Zr₂N₂O (Cm); PBEsol; avg. distance from Zr to its 4 NNs: 2.141 Å
Nb2MoSi6 (C222), (001) surface, 6.5 Å film; r2SCAN; γ_surf: 2.29 J m⁻²
PdNiGeSi, (100) film, about 8 Å thick (on the ordered crystal's own axes), with Zr for the outermost Ge; PBEsol; vacuum work function: 3.96 eV
WMoS₄ (R3m); vdW-DF-cx; theoretical largest energy gap near the Fermi level: 0.833 eV; theoretical HOMO-LUMO energy gap ΔE_HL: 0.833 eV [measured: Mo0.5W0.5S2 (R3m): optical gap = 1.87 eV (nanostructure, 1 layer, 295 K, reflectance contrast)]
dititanium nitride (Ti₂N) (I4₁/amd), (001) face, 4.4 Å film; RPBE; density of states within about 0.2 eV of the Fermi energy: 0.554 states/eV per atom
titanium(IV) oxide (TiO₂) (Pnma), (001) face, 13.5 Å film; PBEsol; ionization energy: 6.65 eV [measured: TiO2 (P42/mnm): ionisation energy = 7.36 eV (single crystal, (001) face, photoelectron spectroscopy)]
WMoSi₄, (100)-oriented film, about 8 Å thick ({001} on the underlying tetragonal axes), with Al for the outermost Si; AM05; density of states within about 0.2 eV of the Fermi energy: 0.781 states/eV per atom
trisilver tetroxide (Ag₃O₄) (P2₁/c); MACE-MPA-0 (machine-learned potential); atomic volume: 13.7 Å^3/atom [measured: volume = 12.84 Å³/atom (diffraction)]
Mo₄Se₇S, ultrathin sheet; r2SCAN (remark: doubtful); ionization energy: 5.49 eV
Al2NP (P3m1); LAK; theoretical HOMO-LUMO energy gap ΔE_HL: 0.178 eV
Ga₃Al₂P₅ (Cm); PBE; cell length a: 6.743 Å; unit cell dimension b: 3.893 Å; c-axis lattice parameter: 16.05 Å
ScP (P63/mmc), (11-20) surface, 5.5 Å film; r2SCAN; EA: 4.16 eV
LiC(100) surface (Immm), 10.9 Å film; LDA; EA: 3.10 eV
CaAgGaSb₂ (P3m1); PBEsol; atomic volume: 26.1 Å^3/atom
L10 FePd (P4/mmm), (110) surface, 7.6 Å film; BLYP; vacuum work function: 4.03 eV
SiGeC₂ (Cm); PBEsol; avg. distance from Si to its 4 NNs: 1.889 Å; avg. distance from Ge to its 4 NNs: 1.975 Å
SiO2 (I41/amd), (100) surface, 7.1 Å film; PBE; ionization energy: 7.17 eV [measured: SiO2 (amorphous): ionisation energy = 9.4 eV]
Zr₃S₂Se₄ (P-3m1); r²SCAN+D3(BJ); cell length a: 3.751 Å; c-axis lattice parameter: 18.18 Å
ZrTaNb₂N₄ (P3m1); PET-MAD-S 1.6 (machine-learned potential); C44: 171.8 GPa
S (P3221); r²SCAN+D3(BJ); m_e*: 1.37 m_e
cubic double perovskite barium yttrium niobate(110) surface, 8.9 Å film; r2SCAN; γ_surf: 1.43 J m⁻²
Pt₂CuAl₆ (I4/mmm); r2SCAN; bulk elastic modulus: 128 GPa
Cd₃ZnSe₂Te₂ (P3m1), neutral antisite Cd on the Se sublattice (next to 3 Cd and 1 Zn), 32-atom cell; HSE06@PBE (remark: doubtful); theoretical HOMO-LUMO energy gap ΔE_HL: 0.286 eV
Sc₃Al₂N₅ (C2/m), neutral antisite Al on the Sc sublattice (site 1 of 2), 30-atom cell, from the pure elements; r2SCAN (remark: doubtful: it includes the strain energy of another functional's geometry); E_form: 1.51 eV
Na₂CdPb(110) surface (F-43m), 10.6 Å film; WC; vacuum work function: 2.61 eV
Ni₂GeSi (P2₁/m); PET-OMat-S (machine-learned potential); bulk elastic modulus: 146 GPa
PtNiSi2 (P4mm), (110) surface, 4.6 Å film; revPBE; vacuum work function: 4.67 eV
Al₂B₃N₅ (C2), neutral N-site vacancy (site 1 of 3), 30-atom cell, from the pure elements; PBEsol; E_form: 5.27 eV
tungstenite (tungsten(IV) sulfide) (P6₃/mmc), ultrathin sheet, 2 layers; rev-vdW-DF2; cleavage energy: 0.38 J m⁻²
chalcopyrite beryllium silicon nitride (I-42d); rSCAN (remark: doubtful: it includes the strain energy of another functional's geometry); formation energy from the elements: -1.45 eV/atom
HfNbVTiO₈ (Pmmm); MACE-MPA-0 (machine-learned potential) (remark: doubtful: the cell and its end members may not have kept one structure); energy relative to the composition-weighted average of HfNb₂TiO₈ and HfV₂TiO₈ in their Pmmm forms: -71.84 meV atom⁻¹
LaTaO4 (P2/c), (010) surface, 11.3 Å film; vdW-DF-C09; ionization energy: 6.71 eV